Calculated properties

DFT-LDA predicts that a rock-salt MgO supercell with 1 of its 16 Mg atoms replaced by Be ((001)-oriented film under -1% biaxial strain, monoclinic Cm phase, pseudocubic axes with a ≤ b) (remark: not checked against measurements) has a lattice parameter a of 4.105 Å, a b of 4.105 Å, a cell length c of 4.172 Å, a formula unit volume Vfu of 17.58 Å³ and a maximum lattice angle deviation from 90° of 0.2 degrees.
r2SCAN+rVV10 gives Al0.67Sc0.33N in the flat-layer P6_3/mmc-type hexagonal structure (planarity imposed), with Mg on 2.08% and Ti on 2.08% of cation sites (fully relaxed, single Al30Sc16TiMgN48 SQS) (remark: not checked against measurements) a lattice parameter a of 3.438 Å and a c-axis length of 4.285 Å.
DFT-LDA gives GaN in the zinc blende structure with magnesium occupying 4.17% of the cation sites and oxygen 4.17% of the anion sites (fully relaxed, single Ga46Mg2N46O2 SQS) (remark: not checked against measurements) a lattice parameter a of 4.463 Å.
r2SCAN meta-GGA predicts that polar orthorhombic (Pca21) ZrO2 with Ga on 3.12% of the cation sites and Nb on 3.12% of the cation sites (stress-free, one quasi-random Zr30GaNbO64 cell) (remark: not checked against measurements) has a lattice parameter a of 5.289 Å, a lattice parameter b of 5.060 Å and a c-axis length of 5.087 Å.
In the lab, CaHg2 (P6/mmm) shows a = 4.887, c = 3.573 Å (AlB2 type). DFT (PBEsol) gives CaHg2 intermetallic (space group P6/mmm) a lattice parameter a of 4.904 Å and a unit cell dimension c of 3.502 Å.
r2SCAN meta-GGA gives GaN:Er (50 cat%), layered hexagonal structure with the layers fixed flat (fully relaxed, single Ga24Er24N48 SQS) (remark: not checked against measurements) a lattice parameter a of 3.650 Å and a c-axis length of 4.818 Å.
r2SCAN meta-GGA gives Al0.75Sc0.25N:In (2.08 cat%), layered hexagonal structure with the layers fixed flat (fully relaxed, single Al35Sc12InN48 SQS) (remark: not checked against measurements) a lattice parameter a of 3.407 Å and a c-axis length of 4.274 Å.
HSE06 hybrid DFT predicts that Zn/Ta co-substituted wurtzite GaN with cation-site fractions of 33.3% Zn and 16.7% Ta (fully relaxed, single Ga24Zn16Ta8N48 SQS) (remark: not checked against measurements) has a lattice parameter a of 3.274 Å and a c-axis length of 5.223 Å.
r2SCAN meta-GGA predicts that rocksalt Al0.75Sc0.25N co-doped with 4.17% Zn on the cation sublattice and 4.17% O on the anion sublattice (fully relaxed, single Al34Sc12Zn2N46O2 SQS) (remark: not checked against measurements) has a lattice parameter a of 4.187 Å.
Experimentally, CaNiGe (P4/nmm) has a = 4.193, c = 6.626 Å (X-ray diffraction). r2SCAN meta-GGA predicts that CaNiGe (calcium nickel germanide) (space group P4/nmm) has a lattice parameter a of 4.164 Å and a unit cell dimension c of 6.602 Å.
r2SCAN meta-GGA predicts that layered hexagonal (held flat) ZnO with Mg on 66.7% of the cation sites (stress-free, one quasi-random Mg32Zn16O48 cell) (remark: not checked against measurements) has a lattice parameter a of 3.471 Å and a c-axis length of 4.251 Å.
DFT (PBEsol) gives wurtzite AlN in which Ca replaces 8.33% of the cations and O replaces 8.33% of the anions (fully relaxed, single Al44Ca4N44O4 SQS) (remark: not checked against measurements) a lattice parameter a of 3.166 Å and a c-axis length of 5.007 Å.
DFT-LDA predicts that perovskite BaTiO3 with 1 Al for Ti and 1 F for O in 8 formula units (lowest arrangement found, stress-free, space group Cm, pseudocubic axes a ≤ b ≤ c) (remark: not checked against measurements) has a lattice parameter a of 3.914 Å, a b of 3.914 Å, a cell length c of 3.984 Å, a formula unit volume Vfu of 61.05 Å³ and an average bond angle at anions shared by neighboring octahedra of 176.0 degrees.
r2SCAN meta-GGA predicts that polar orthorhombic ZrO2 (space group 29) with cation-site La at 6.25% and compensating O vacancies on 1.56% of the O sublattice ((001) layer biaxially strained by -1%, one Zr30La2O63 quasirandom cell, no configurational averaging) (remark: not checked against measurements) has a lattice parameter a of 5.264 Å, a lattice parameter b of 5.048 Å and a c-axis length of 5.177 Å.
r2SCAN meta-GGA predicts that rock salt AlN with Lu on 50% of the cation sites (stress-free, one quasi-random Al24Lu24N48 cell) (remark: not checked against measurements) has a lattice parameter a of 4.475 Å.
DFT-LDA predicts that Al0.75Sc0.25N:Y (8.33 cat%), layered hexagonal structure with the layers fixed flat (εxx = εyy = 0% referred to the wurtzite phase's (0001) plane, one SQS realization, Al32Sc12Y4N48) (remark: not checked against measurements) has a lattice parameter a of 3.266 Å and a c-axis length of 4.484 Å.
HSE06 hybrid DFT gives w-AlN with 4.17% As on the anion sublattice (unstrained Al48N46As2 supercell) (remark: not checked against measurements) a lattice parameter a of 3.141 Å and a c-axis length of 5.024 Å.
r2SCAN+rVV10 gives CaTiO3 (perovskite) (epitaxial (001) film, misfit strain -2%, Pm symmetry, a ≤ b in pseudocubic notation) (remark: not checked against measurements) a lattice parameter a of 3.733 Å, a b of 3.733 Å, a cell length c of 3.886 Å, a formula unit volume Vfu of 54.14 Å³, an average bond angle at anions shared by neighboring octahedra of 153.2 degrees and a maximum lattice angle deviation from 90° of 0.9 degrees.
In experiments on YRu2Si2 (I4/mmm), a = 4.158, c = 9.546 Å (ThCr2Si2-type body-centered tetragonal, quoted experimental structure). r2SCAN meta-GGA predicts that YRu2Si2 (yttrium ruthenium silicide) (space group I4/mmm) has a lattice parameter a of 4.165 Å and a unit cell dimension c of 9.539 Å.
DFT-LDA gives polar orthorhombic Hf0.5Zr0.5O2 (space group 29) with cation-site Nd at 12.5% and compensating O vacancies on 3.12% of the O sublattice (fully relaxed, single Hf14Zr14Nd4O62 SQS) (remark: not checked against measurements) a lattice parameter a of 5.222 Å, a lattice parameter b of 5.057 Å and a c-axis length of 5.104 Å.
r2SCAN meta-GGA predicts that wurtzite GaN with Sc on 41.7% of the cation sites ((0001) film at +2% biaxial strain, one quasi-random Ga28Sc20N48 cell) (remark: not checked against measurements) has a lattice parameter a of 3.404 Å and a c-axis length of 5.065 Å.
DFT (PBEsol) predicts that wurtzite ZnO with Al on 8.33% of the cation sites and compensating vacancies on 4.17% of the cation sites (stress-free, one quasi-random Zn42Al4O48 cell) (remark: not checked against measurements) has a lattice parameter a of 3.219 Å and a c-axis length of 5.171 Å.
DFT (PBEsol) gives AgCdSb (silver cadmium antimonide) (space group F-43m) (remark: without dispersion, so weakly bound layers or chains may lie too far apart) a lattice parameter a of 6.550 Å.
DFT (PBEsol) gives sphalerite-structure GaN:Lu (8.33 at.% of cations) (fully relaxed, single Ga44Lu4N48 SQS) (remark: not checked against measurements) a lattice parameter a of 4.547 Å.